Calculated properties

formula & symmetry & functional & theoretical band gap [eV] & experiment \\
\hline
GeAs2 & Pbam & DD-r2SCANH with spin-orbit coupling & 1.4 & band gap 1.06 eV \\
LaLu₁₅Zr₁₆O₅₆ (lanthanum lutetium zirconium oxide) & #5 & DFT-HSE06 & 5.8 & - \\
Ba₃Sb₂O₈ & #166 & DD-r2SCANH with spin-orbit coupling & 6.1 & - \\
orthorhombic LaInO₃ & - & DFT-HSE06 & 4.4 & - \\
LiMg6GaO8 & P4/mmm & DFT-r2SCAN & 3.4 & - \\
Ra7Mn6O19 & C2/m & DFT-r2SCAN & 2.2 & - \\
In₁₆Nb₁₅WO₄₈ (indium niobium tungsten oxide) & #1 & DFT-HSE06 & 0.7 & - \\
ordered ZnGe₀.₁₂₅Si₀.₈₇₅Sb₀.₅As₁.₅ & #1 & r2SCANh & 1.4 & - \\